stannite CCdTS (space group #121) | r2SCAN meta-GGA | V/N: 21.2 A^3/atom
GeSi10C (space group P3m1) | DFT (PBEsol) | V/N: 18.6 A^3/atom
ScIn2AlN4 (space group R-3m), +2.4% biaxial strain in the (0001) plane | DFT-LDA | V/N: 11.3 A^3/atom
TiNbCo6 (space group #123) | SevenNet-0 (machine-learned potential) | V/N: 11.8 A^3/atom
ZnAlBiTe (space group #8) | PET-MAD-S 1.6+D3(BJ) (machine-learned potential) | V/N: 30.1 A^3/atom
MgHfPt2 (space group Fm-3m) | DFT (PBEsol) | V/N: 16.7 A^3/atom
niobium gallium carbide MAX phase (space group #194) | HISS | V/N: 14.2 A^3/atom
LiZn2AlO4 (space group I-42m) | DFT-LDA | V/N: 10.5 A^3/atom
Al4GeSnO10 (space group Amm2) | rigid-ion Morse (force field) | V/N: 10.3 A^3/atom
TiNb2Ni2Ru (space group #139) | r2SCAN meta-GGA | V/N: 14.3 A^3/atom
Zr3V2CN4 (space group #156) | PET-OMat-S (machine-learned potential) | V/N: 11.0 A^3/atom
rock-salt tantalum monocarbide (space group #225), -0.8% biaxial strain in the (110) plane | DFT (PBEsol) | V/N: 10.8 A^3/atom [measured: unstrained TaC (Fm-3m): volume 11.04 Å³/atom (diffraction)]
LiSnP (space group #186) | PET-OMAD-S (machine-learned potential) (remark: doubtful: it relaxed to a cell whose proportions differ from the given one's by over 8%) | V/N: 18.9 A^3/atom
AlB5P5As (space group #6), +2% uniaxial strain along [010] | HISS | V/N: 13.3 A^3/atom
Cu2HgSiSe4 (space group #121) | PBEsol+D3(BJ) | V/N: 21.5 A^3/atom
BaFCl (space group P-6m2) | r2SCAN meta-GGA | V/N: 24.7 A^3/atom [measured: BaFCl (P4/nmm): volume 23.56 Å³/atom (diffraction)]
Hf2Ti3Pt (space group R-3m) | DFT (PBEsol) | V/N: 17.7 A^3/atom
Cu5InP (space group #123) | vdW-DF2 | V/N: 15.8 A^3/atom
MgCd2HgTe4 (space group Pm) | DFT (PBEsol) | V/N: 34.0 A^3/atom
MgZnSn2Se3Te (space group #8) | vdW-DF2 | V/N: 32.1 A^3/atom
Ba3Pd3Zn3CdSi2 (space group Cm) | r2SCAN meta-GGA | V/N: 24.6 A^3/atom
LuTi2Ga4 (space group #139), +2.4% uniaxial strain along [001] | PET-OMAD-S (machine-learned potential) | V/N: 17.0 A^3/atom
Pb2CuO4 (space group I4/mmm) | r2SCAN meta-GGA | V/N: 13.0 A^3/atom
HfCu3Se2S2 (space group #35) | r²SCAN-L | V/N: 22.2 A^3/atom
BaGe2I6 (space group #166) | r²SCAN+rVV10 | V/N: 40.0 A^3/atom
Hf6Mo2WPd3 (space group Cmmm) | SevenNet-l3i5 (machine-learned potential) | V/N: 18.3 A^3/atom
Fr2ZnH4 (space group #139) | DFT (PBEsol) | V/N: 18.3 A^3/atom
Ba2ScSbO6 (space group Fm-3m) | HSE06 hybrid DFT | V/N: 13.8 A^3/atom
Ga4Sb3As (space group Cm) | DFT (PBEsol) | V/N: 27.0 A^3/atom
CaCd2ZnTe4 (space group #160) | r²SCAN+SOC | V/N: 35.5 A^3/atom
Cs3RbCu2P2 (space group Pm) | DFT (PBEsol) | V/N: 30.5 A^3/atom
BaO (space group P42/mnm) | DFT (PBEsol) | V/N: 26.3 A^3/atom